DFT results

RuRh (P-6m2), (11-20) surface, 8.1 Å film by RPBE → work function 4.36 eV
NaSn<sub>2</sub>As<sub>2</sub> (R-3m), (11-20)-oriented surface, d<sub>slab</sub> = 8.1 Å by DFT (PBE) → surface energy 0.55 J/m2
B3 BeTe, (110)-oriented surface, d<sub>slab</sub> = 9.9 Å by DFT (PBEsol) → mean distance to the nearest neighbour 2.391 Å, distance between the film's outermost nuclei 8.259 Å, shortest distance between two atoms 2.362 Å
BiSbTe<sub>3</sub> (P2<sub>1</sub>/m), free-standing 2D crystal, number of layers: 2 by r2SCAN+rVV10 → electron affinity 4.30 eV
VTaC2 (R-3m), neutral V vacancy, 28-atom cell by DFT (PBE) → density of states within about 0.4 eV of the Fermi level 0.386 states/eV per atom
ordered Sn<sub>0.5</sub>Ge<sub>0.5</sub>O<sub>2</sub> (Pmmm) by DFT (PBEsol) → shear modulus (Hill average) 98.18 GPa, Young's modulus (Hill average) 253.8 GPa, Poisson's ratio (Hill average) 0.292, longitudinal speed of sound in a polycrystal 7.183 km/s, transverse speed of sound in a polycrystal 3.890 km/s, elastic Debye temperature 583.0 K
Sc<sub>2</sub>CS (P3m1) by HSE03 → calculated smallest direct gap 1.942 eV
Na6ZnGe2 (C2/m), (010) surface, 10.4 Å film by PBEsol+D3(BJ) (remark: doubtful: it includes the strain energy of another functional's geometry) → surface energy 0.64 J/m2
ordered Cd<sub>0.4</sub>Zn<sub>0.6</sub>S<sub>0.6</sub>Te<sub>0.4</sub> (R3m), Sb-on-Te substitution (site 2 of 2), 1 out of 8 by DFT (PBEsol) (remark: doubtful: the moment doesn't fit the electron count, so bands are partly filled on this k-mesh) → calculated gap between filled and empty levels 0.000 eV
CrSiTe3 (R-3), sheet, 2 layers by PBE+D3(BJ) → calculated band gap 0.41 eV [experimental value: bulk CrSiTe3 (layered rhombohedral R-3): band gap 0.4 eV (single crystal, 300 K, UV-visible absorption)]
CdZnO2 (P-4m2) by SevenNet-0 (machine-learned potential) → volume 14.6 Å³/atom
ordered Cd<sub>0.5</sub>Hg<sub>0.5</sub>S<sub>0.5</sub>Te<sub>0.5</sub> (P3m1), (11-20)-oriented surface, d<sub>slab</sub> = 8.7 Å by RPBE (remark: doubtful: it includes the strain energy of another functional's geometry) → surface energy -0.01 J/m2
zinc-blende InAs (F-43m), Fe substituting for In, 1 in 16 by DFT (PBEsol) → lattice constant a 6.046 Å, mean distance from the doped site to its 4 nearest neighbours 2.376 Å, change in volume per atom -2.049 %
Au, (111)-oriented surface, d<sub>slab</sub> = 9.3 Å by PET-OMAD-S (machine-learned potential) → surface energy 0.96 J/m2 [experimental value: Au (Fm-3m): mean surface energy 1.4 J/m² (solid-vapor)]
beta-CoAl, (110)-oriented surface, d<sub>slab</sub> = 8.0 Å by DFT (r2SCAN) (remark: doubtful: it includes the strain energy of another functional's geometry) → surface energy 2.45 J/m2
kesterite Cu<sub>2</sub>ZnGeSe<sub>4</sub>, B-on-Zn substitution, 1 out of 4 by PBE+rVV10L (remark: doubtful: it includes the strain energy of another functional's geometry) → substitution energy 2.27 eV